Computed values

In2B3N3As2 (R3m), at 1.5 GPa | r²SCAN+rVV10 | average volume per atom 12.7 Å3/atom
Hg6PAs (P-6m2, hexagonal) | LDA (remark: doubtful: it relaxed to a cell whose proportions differ from the given one's by over 8%) | formation energy from the elements 0.24 eV per atom
In2GaP3 (Imm2, orthorhombic) | PBEsol | theoretical density 4.619 g/cm³ | average nearest-neighbor distance ⟨dNN⟩ 2.420 Å | a 4.044 Å | unit-cell edge length b 12.15 Å | lattice constant c 5.741 Å | P-site bond length averaged over the 4 nearest neighbours 2.483 Å
La2TiGaO6 (P4/mmm, tetragonal), pressure: 10 GPa | r²SCAN+D3(BJ)-ATM (remark: doubtful) | Fermi-level density of states 0.273 states/eV per atom | spin polarization around the Fermi energy 67.06 %
CsRbMnHgF6 (I-4m2, tetragonal) | HSEsol | maximum atom-resolved spin moment 3.047 μB
Sr2TiNbO6 (Fm-3m, cubic) | MACE-MPA-0 (machine-learned potential) | average volume per atom 13.0 Å3/atom
GaAl5P3As3 (P3m1, trigonal) | PBE0@PBE | calculated band gap Eg 2.67 eV
BaSrMn2O6 (P-6m2, hexagonal), +1.2% [1-100] uniaxial strain | LDA+U (remark: not the ground state) | maximum atom-resolved spin moment 3.000 μB
AsGaSe2Te (R3m, rhombohedral) | r²SCAN+D3(BJ) | formation energy from the elements -0.19 eV per atom
ZrTiSi2 (Pmmm, orthorhombic), pressure: 6 GPa | PBEsol | distance from zirconium to the furthest atom in its first coordination sphere 2.859 Å | ΔV/V -4.144 %
indium sulfide (R-3m, rhombohedral), +2% [1-100] uniaxial strain | PBE+D3(BJ) | strain energy per atom 2.424 meV/atom | stress along the uniaxial loading direction (positive for tension) 1.757 GPa
wurtzite SiGe (P63mc) | PBEsol | a 3.900 Å | lattice constant c 6.442 Å | theoretical density 3.942 g/cm³ | average nearest-neighbor distance ⟨dNN⟩ 2.393 Å | d_min(Si–first shell) 2.393 Å | distance from silicon to the furthest atom in its first coordination sphere 2.410 Å
NbSi3C2Ge2 (P3m1, trigonal) | PBE (remark: doubtful: it includes the strain energy of another functional's geometry) | formation energy from the elements 0.21 eV per atom
AgSbO2 (Pmc21) | LDA | conduction-band effective mass 0.30 mₑ
MnWO4 (P2/c), +4.5% biaxial strain in the (100) plane | PBE | magnetic moment 0.83 Bohr magnetons per atom
chernovite (yttrium arsenate), +1.6% [100] uniaxial strain | PBE (remark: without LO-TO splitting) | highest phonon wavenumber at q = 0 (without LO–TO splitting) 830 cm-1; vs experiment: unstrained YAsO4 (I41/amd): highest zone-centre phonon = 896 cm⁻¹ (Raman)
Sn2CS2 (I4/mmm) | LAK (remark: doubtful: it includes the strain energy of another functional's geometry) | formation energy from the elements 0.69 eV per atom
MgCdS2 (R-3m, rhombohedral) | PBE (remark: without LO-TO splitting) | highest phonon wavenumber at q = 0 (without LO–TO splitting) 273 cm-1
Mg7Li (P-6m2, hexagonal), -0.5% isotropic strain within the (0001) plane | PBEsol | a 6.302 Å | lattice constant c 5.064 Å | theoretical density 1.688 g/cm³ | average nearest-neighbor distance ⟨dNN⟩ 3.112 Å | d_min(Li–first shell) 3.105 Å | distance from lithium to the furthest atom in its first coordination sphere 3.151 Å
Ag4ClI3 (P3m1, trigonal), +1% [11-20] uniaxial strain | PBE+D3(BJ) | average volume per atom 29.4 Å3/atom
Co2NiSi6 (I4/mmm) | PBE | formation energy from the elements -0.46 eV per atom
Ta3NbO10 (Amm2, orthorhombic), pressure: 4.5 GPa | PBEsol (remark: without LO-TO splitting) | highest phonon wavenumber at q = 0 (without LO–TO splitting) 1035 cm-1
Ag2CoSnO4 (Pc) | PBE+U | magnetic moment 0.00 Bohr magnetons per atom
PtCoCu2 (R3m, rhombohedral) | LAK | calculated band gap Eg 0.00 eV